At the HSE06 level, Rb2NiBr6 in Fm-3m, no. 225 shows a calculated band-gap energy of 0.86 eV.
At the r2SCAN level, AlBN2 in P21/c shows a calculated band-gap energy of 3.94 eV.
According to HSE06, barium indium tantalate in Fm-3m, no. 225 has a calculated band-gap energy of 5.91 eV.
At the HSE06 level, CsTaI6 in R-3, no. 148 shows a calculated band-gap energy of 1.68 eV.
At the r2SCAN level, Li4Ga3H12(BH4) in Pm, no. 6 shows a calculated band-gap energy of 5.18 eV.
According to HSE06, indium monofluoride in P4/nmm, no. 129 has a calculated band-gap energy of 0.00 eV.
At the HSE06 level, cubic double perovskite Ba2ScTaO6 shows a calculated band-gap energy of 4.70 eV. Measurements on it find a band gap of 4.66 eV (powder, diffuse reflectance).
According to HSE06+D3, lead(II) oxide in Pmn2_1, no. 31 has a calculated band-gap energy of 2.57 eV. When PbO (P4/nmm) is measured, the band gap is 1.94 eV (300 K, optical absorption).
At the r2SCAN+rVV10 level, Mg2Cd3S5 in I-4m2 shows a calculated band-gap energy of 2.31 eV.
At the r2SCAN+U+rVV10 level, Mn5ZrSi8O24 in C222 shows a calculated band-gap energy of 0.76 eV.
According to HSE06, BaBiF6 in P1, no. 1 has a calculated band-gap energy of 2.73 eV.
At the r2SCAN+U level, iron(II) titanate in P1, no. 1 shows a calculated band-gap energy of 1.26 eV.
According to DD-r2SCANH, KNO in P-1, no. 2 has a calculated band-gap energy of 6.16 eV.
According to HSE06, YBi2O4Br in P4/mmm, no. 123 has a calculated band-gap energy of 2.29 eV.
At the r2SCAN level, GdLuSc2Al4 in Pmmm shows a calculated band-gap energy of 0.00 eV.
According to HSE06, CsMgBr3 in P63/mmc has a calculated band-gap energy of 5.46 eV.